First-principles data

[LDA] MnAl [Pm-3m], in the MnFe lattice: largest on-site spin moment = 1.500 Bohr magnetons [experimental value: unstrained MnAl (τ, P4/mmm): ordered moment 1.94 μB (for Mn)]
[PET-OMat-S (machine-learned potential)] Pt3In3Sn2 [Pm]: minimum optical phonon frequency ω_min at the Γ point (imaginary modes negative) = 43.46 cm^-1
[r2SCAN+D4] ordered Al0.75Ga0.25P [P-43m], biaxially strained by +1.6% in the (111) plane: calculated lowest direct band-gap energy E_dir = 1.780 eV
[PBE] layered Cs3Sb2I9, biaxially strained by +1.6% in the (0001) plane: cell volume per atom = 50.4 Å³/atom [experimental value: unstrained Cs3Sb2I9 (P-3m1): volume 45.73 Å³/atom (diffraction)]
[WC] ordered Hf0.5Zr0.5SeTe, freestanding sheet (remark: doubtful): density of states within about 0.2 eV of the Fermi energy = 0.147 states/eV per atom
[HSE06@PBE] Cs2BaSnI6 [P4/m], ε_biax = +1% in the (001) plane, all other strains zero: calculated band gap = 2.18 eV
[SevenNet-0 (machine-learned potential)] BaCdF4 [R-3m]: cell volume per atom = 17.2 Å³/atom
[PBEsol+U] TaVO5 [P2/m]: cell volume per atom = 11.2 Å³/atom [experimental value: TaVO5 (Pnma): volume 16.19 Å³/atom (diffraction)]
[PBE] ordered TiSi0.625Ge0.375 [C2/m], biaxially strained by -2% in the (100) plane: distance from titanium to the furthest atom in its first coordination sphere = 3.148 Å, (100) out-of-plane strain = 2.721 %
[HSE06@PBE] LiCl [P63mc], -2.4% biaxial strain in the (0001) plane: calculated lowest direct band-gap energy E_dir = 7.412 eV [experimental value: unstrained LiCl (Fm-3m): band gap 9.4 eV]
[PBE] Sc2InN3 [I4/mmm], -1.5% strain applied along the [001] axis: minimum optical phonon frequency ω_min at the Γ point (imaginary modes negative) = 129.9 cm^-1
[PET-MAD-S 1.6 (machine-learned potential)] beta-quartz SiO2, at 2.5 gigapascals: cell volume per atom = 13.4 Å³/atom [experimental value: SiO2 (P6222) at ambient pressure: volume 13.23 Å³/atom (diffraction)]